Simulation summary

Task: estimate the PBE0@PBE result for Ruddlesden–Popper Cs2CdCl4 in I4/mmm.
Answer: calculated Eg 5.1 eV
Experimentally, Cs2CdCl4 (Ruddlesden-Popper n=1, I4/mmm) has an optical gap of 4.91 eV (nanostructure, 11 nm, diffuse reflectance UV-vis).

Q: What does revPBE give for the (111) surface of antifluorite Mg2Sn in Fm-3m (3.9 Å film)?
A: The calculated Eg^dir is 0.641 eV.
Measurements on bulk Mg2Sn (Fm-3m) find a smallest direct gap of 1.2 eV.

Task: estimate the PBEsol result for the MnSb(10-10) surface in P63/mmc, #194 (10.3 Å slab).
Answer: calculated Eg 0.0 eV

Q: What does SevenNet-0 (machine-learned potential) give for a neutral P-on-N antisite defect (P(N)) in In4NP2As in R3m, #160 (32-atom supercell, referenced to the pure elements)?
A: The defect formation enthalpy ΔHf is -1.6 eV.

Task: estimate the r2SCAN result for RuNi3Si8 in Pm-3m, #221 (remark: doubtful: it includes the strain energy of another functional's geometry).
Answer: E_mix (ref. NiSi2 and RuSi2, both Fm-3m) -64.40 meV per atom

Task: estimate the PBE result for the ZnGeN2(11-20) surface in R3m, #160 (9.7 Å slab).
Answer: valence band maximum below the vacuum level 5.4 eV

Q: What does PBE give for a neutral Ge vacancy (V(Ge)) (site 3 of 4) in ordered Sn0.375Ge0.625 in Amm2, #38 (32-atom supercell)?
A: The average outward relaxation of the first-neighbor shell around the defect is -0.378 angstrom and the maximum host-atom displacement is 0.526 angstrom.

Task: estimate the MS2 result for a nanosheet of WO2.
Answer: valence band maximum below the vacuum level 6.4 eV

Task: estimate the RPBE result for a neutral P vacancy (V(P)) (site 2 of 3) in Al2Ga4N3P3 in P3m1, #156 (36-atom supercell, referenced to the pure elements) (remark: doubtful: it includes the strain energy of another functional's geometry).
Answer: defect formation enthalpy ΔHf 0.7 eV

Task: estimate the LDA result for a neutral Ga vacancy (V(Ga)) (site 2 of 3) in Al3Ga3PSb5 in P3m1, #156 (36-atom supercell, referenced to the pure elements) (remark: doubtful).
Answer: defect formation enthalpy ΔHf 2.0 eV

Task: estimate the PET-MAD-S 1.6 (machine-learned potential) result for CuKS2 in Cmcm, #63.
Answer: lowest optical phonon frequency at Γ (imaginary shown as negative) 21.93 cm⁻¹

Task: estimate the WC result for SnPb in Pmma, #51 (remark: doubtful: it includes the strain energy of another functional's geometry).
Answer: enthalpy of formation 0.2 eV per atom

Task: estimate the rev-vdW-DF2 result for CrPS4 in C2/m, #12 (remark: doubtful).
Answer: orientationally averaged effective hole mass (harmonic average) 1.150 m0

Task: estimate the PBEsol result for the PdCo6(100) surface in C2/m, #12 (11.7 Å slab).
Answer: work function Φ 4.4 eV

Q: What does PBE give for Ni2GeSi in P21/m?
A: The unit-cell parameter a is 5.296 angstrom, the b is 3.398 angstrom, the unit cell dimension c is 5.769 angstrom, the mass density is 6.976 g/cm3, the average nearest-neighbor distance ⟨dNN⟩ is 2.318 angstrom and the β (conventional cell) is 90.08 deg.

Q: What does PW91 give for V2Ru3Zr3Si in P-6, #174 (remark: doubtful: it includes the strain energy of another functional's geometry)?
A: The enthalpy of formation is -0.4 eV per atom.

Q: What does r2SCAN give for Au substituting for Cu in Cu in Fm-3m (1 in 27) (remark: doubtful: it includes the strain energy of another functional's geometry)?
A: The ΔE_sub is 0.0 eV.

Q: What does HSE06@PBE give for a neutral S vacancy (site 1 of 3) in a sheet of Sn2PtS3Se3 (27-atom cell) (remark: doubtful)?
A: The electron affinity χ is 5.1 eV.

Task: estimate the PBE result for the ordered Sn0.25Si0.25Ge0.5(11-20) surface in P3m1, #156 (8.3 Å thick hydrogen-passivated film).
Answer: valence band maximum below the vacuum level 4.7 eV

Task: estimate the PBE+D3(BJ) result for Te at the Br position (Te(Br)) in ordered AuBr0.5I0.5 in Amm2, #38 (1 in every 8 substituted).
Answer: unit-cell parameter a 3.899 angstrom, b 6.897 angstrom, unit cell dimension c 8.239 angstrom, ⟨d⟩ from the doped site to its 2 NNs 2.635 angstrom and relative variation of the volume per atom -0.753 %

Task: estimate the PBE+D3 result for the (100) face of lautite (CuAsS) in Pnma, #62 (16.8 Å slab) (remark: doubtful).
Answer: N(E) within ~0.2 eV of EF 0.060 states/eV per atom

Task: estimate the LDA result for Cl at the Se position (Cl(Se)) in Mg4P2Se in P4/mmm, #123 (1 in every 4 substituted).
Answer: ΔE_sub -1.3 eV

Task: estimate the PBEsol result for the Ni2PtFe(110) surface in Pmmm, #47 (4.2 Å slab).
Answer: average nearest-neighbor distance ⟨dNN⟩ 2.437 angstrom, slab thickness d between the centres of the outermost atoms 2.192 angstrom and min. internuclear distance 2.404 angstrom

Task: estimate the r2SCAN result for a neutral Si vacancy in GeSiO4 in P2/c (24-atom cell).
Answer: net magnetic moment of the simulation cell (spin only) 4 μB and maximum spin magnetic moment on a single atom 0.567 μB

Task: estimate the PBE+D3(BJ) result for TiHf2Se6 in R-3, #148.
Answer: V/N 23 Å³/atom

Task: estimate the PBEsol result for the Ni2LaAs2(101) surface in I4/mmm, #139 (11.4 Å slab).
Answer: surface energy per unit area 1.2 J/m2

Task: estimate the r2SCAN result for the Mo5As4(110) surface in I4/m, #87 (20.3 Å slab) (remark: doubtful: it includes the strain energy of another functional's geometry).
Answer: surface energy per unit area 1.1 J/m2

Q: What does r2SCAN give for phenacite-type Ge3N4?
A: The shear modulus (VRH average) is 88.03 GPa, the E_VRH is 230.2 GPa, the elastic stiffness c11 is 319.4 GPa, the elastic stiffness c12 is 164.4 GPa, the elastic stiffness c13 is 97.49 GPa and the elastic stiffness c33 is 436.1 GPa.
In the lab, Ge3N4 (γ, spinel, Fd-3m) shows a shear modulus of 141 GPa (nanoindentation).

Q: What does optB86b-vdW give for a sheet of TaSSe in P63mc (1 layer)?
A: The N(E) within ~0.2 eV of EF is 0.802 states/eV per atom.

Q: What does PET-MAD-S 1.6+D3(BJ) (machine-learned potential) give for the CaLiP(10-10) surface in P-62m, #189 (6.0 Å slab)?
A: The surface energy per unit area is 1.3 J/m2.

Task: estimate the PBEsol result for the CdCa3O4(110) surface in P4/mmm, #123 (11.9 Å slab).
Answer: valence band maximum below the vacuum level 4.2 eV

Q: What does PBEsol give for a neutral O vacancy (site 1 of 2) in MgZnSn2O6 in R3 (40-atom cell)?
A: The average outward relaxation of the first-neighbor shell around the defect is 0.026 angstrom and the maximum host-atom displacement is 0.260 angstrom.